formula  symmetry  case  measured  theory  remark  result
K2PdCl4  No. 123  (100) biaxial strain, ε = +2.4%  -  DFT (r2SCAN)  -  conduction-band effective mass 1.12 mₑ
FePt2Ni5  No. 123  (001) biaxial strain, ε = +1.5%  -  DFT (r2SCAN)  -  net spin moment 0.96 μ_B/atom
ZrTi2N3  No. 71  -  -  SevenNet-l3i5 (machine-learned potential)  -  formation energy -1.70 eV/atom
β-MoGe2  I4/mmm  +1% biaxial strain in the (001) plane  unstrained MoGe2 (β, I4/mmm): a = 3.313, c = 8.195 Å (X-ray diffraction); unstrained MoGe2 (β, MoSi2 type, I4/mmm): density 8.91 g/cm³ (X-ray)  DFT-PBE  -  length of lattice vector a 3.367 Å; lattice parameter c 8.247 Å; theoretical density 8.567 g/cm3; mean nearest-neighbour distance 2.691 Å; minimum first-shell distance around Mo 2.730 Å; longest Mo bond length in the first coordination shell 2.788 Å
ordered Hf0.5Zr0.5Mo2  No. 216  -3% uniaxial deformation along [001]  -  DFT-PBE  -  cell volume per atom 18.1 A^3/atom
α-Fe  -  2 GPa  Fe (Im-3m) at ambient pressure: volume 11.77 Å³/atom (300 K, diffraction)  MACE-MPA-0 (machine-learned potential)  -  cell volume per atom 11.8 A^3/atom
HfSn3O8  I-42m  at 7.5 GPa  -  optB88-vdW  -  conduction-band effective mass 0.25 mₑ
La2Ag4SnGa  No. 166  -  -  PET-MAD-S 1.6 (machine-learned potential)  without LO-TO splitting  highest Γ-point phonon frequency 137 cm-1
ordered Sn0.25Ge0.75  No. 160  +1% uniaxial deformation along [0001]  -  DFT-PBEsol  -  electronic DOS in a window of about ±0.2 eV centered on the Fermi energy 0.070 states/eV per atom; E(ε) − E(0) 0.816 meV/atom; stress along the uniaxial loading direction (positive for tension) 1.085 GPa
IrRhAl2  No. 123  -  -  DFT-PBE  -  electronic DOS in a window of about ±0.2 eV centered on the Fermi energy 0.292 states/eV per atom; mean Fermi velocity ⟨v_F⟩ 4.422 10⁵ m/s
Pb3Ti2SiO9  No. 123  10 GPa  -  DFT-PBEsol  -  cell volume per atom 11.0 A^3/atom
Ga3BAs4  P-43m  -  -  DFT (r2SCAN)  -  conduction-band effective mass 0.22 mₑ
Ga2NSb  No. 156  5 GPa  -  PET-MAD-S 1.6 (machine-learned potential)  -  cell volume per atom 17.5 A^3/atom
ordered In0.875Ga0.125N  No. 156  -  -  DFT-PBE  doubtful: it includes the strain energy of another functional's geometry  formation energy 0.09 eV/atom
RbOs2S6  No. 227  -  -  r2SCAN+rVV10  -  electronic DOS in a window of about ±0.4 eV centered on the Fermi energy 0.843 states/eV per atom
Ba2LaNbO6  No. 12  -1.5% uniaxial deformation along [001]  -  PET-OMAD-S (machine-learned potential)  -  E(ε) − E(0) 1.397 meV/atom; stress along the uniaxial loading direction (positive for tension) -1.833 GPa